DFT (PBEsol) run on GaAuCa2 (Fm-3m) finished: volume per atom = 23.1 Å³/atom
DFT (PBEsol) run on Ag6Cu (R-3m) finished: volume per atom = 16.0 Å³/atom
PET-MAD-S 1.6 (machine-learned potential) run on Pb2LiNaS3 (Cm) finished: volume per atom = 26.3 Å³/atom
PET-OMAD-S (machine-learned potential) run on Pb2Si7Ge (Cm) finished: volume per atom = 23.5 Å³/atom
DFT (r2SCAN) run on Mo3W2 (I4/mmm) finished: volume per atom = 15.7 Å³/atom
DFT (PBEsol) run on Ce4Cu4O4Te3S (I4mm) finished: volume per atom = 17.9 Å³/atom
r2SCAN+D3(BJ) run on NbTa3S8 (Imm2) finished: volume per atom = 19.2 Å³/atom
DFT (r2SCAN) run on Ga2BN2P (Imm2) finished: volume per atom = 11.6 Å³/atom
DFT (r2SCAN) run on Zn4Ca5Sr (P4/mmm) finished: volume per atom = 28.8 Å³/atom
hybrid DFT (HSE06) run on RuTiO3 (P21/m) finished: volume per atom = 11.5 Å³/atom
MACE-MPA-0 (machine-learned potential) run on Cr2CuCoO8 (C2/m) finished: volume per atom = 12.7 Å³/atom
DFT (PBEsol) run on PdCuAl2 (Fm-3m) finished: volume per atom = 13.5 Å³/atom
SevenNet-l3i5 (machine-learned potential) run on Ga2ZrHf5O2 (Amm2) finished: volume per atom = 16.9 Å³/atom
DFT (r2SCAN) run on Nb2BaO6 (Pbam) finished: volume per atom = 13.9 Å³/atom; vs measured: Nb2BaO6 (P21/c): volume 13.86 Å³/atom (diffraction)
PET-OMAD-S (machine-learned potential) run on MoW4Nb (P3m1) finished: volume per atom = 15.9 Å³/atom
DFT (PBEsol) run on L12 Ni3Ge finished: volume per atom = 11.0 Å³/atom
MACE-MPA-0 (machine-learned potential) run on GaZnIr2 (P4/mmm) finished: volume per atom = 14.0 Å³/atom
DFT (r2SCAN) run on Ga2Cr3Mn (Amm2) finished: volume per atom = 12.0 Å³/atom
DFT (PBEsol) run on HgNaCsF6 (P312) finished: volume per atom = 20.9 Å³/atom
DFT (r2SCAN) run on Zn2Ca3Sr4 (C2/m) finished: volume per atom = 41.8 Å³/atom
r2SCAN+D4 run on ZnLiCl3 (C2/m) finished: volume per atom = 22.5 Å³/atom
PET-MAD-S 1.6 (machine-learned potential) run on Ga4InCd3Zn4 (I4mm) finished: volume per atom = 18.7 Å³/atom
EAM (force field) run on Ni4PdPt2 (R3m) finished: volume per atom = 12.8 Å³/atom
DFT (PBEsol) run on TlLi2AsSe2S2 (Fmm2) finished: volume per atom = 22.8 Å³/atom
DFT (r2SCAN) run on Pd2Co (I4/mmm) finished: volume per atom = 13.8 Å³/atom
DFT (PBEsol) run on RbSe (P-62m) finished: volume per atom = 37.4 Å³/atom
DFT (r2SCAN) run on CoRhCu2Al4 (Cmm2) finished: volume per atom = 12.7 Å³/atom
DFT (r2SCAN) run on Ti15In6Bi2As (Fmmm) finished: volume per atom = 18.3 Å³/atom
DFT (r2SCAN) run on Zr7HfS4 (Cm) finished: volume per atom = 20.3 Å³/atom
DFT (r2SCAN) run on GaP (P42/mnm) finished: volume per atom = 21.3 Å³/atom; vs measured: GaP (F-43m): volume 20.24 Å³/atom (diffraction)
PET-MAD-S 1.6 (machine-learned potential) run on Sc2Y3 (C2/c) finished: volume per atom = 30.0 Å³/atom
MACE-MPA-0 (machine-learned potential) run on Ag3Au2 (C2/m) finished: volume per atom = 18.0 Å³/atom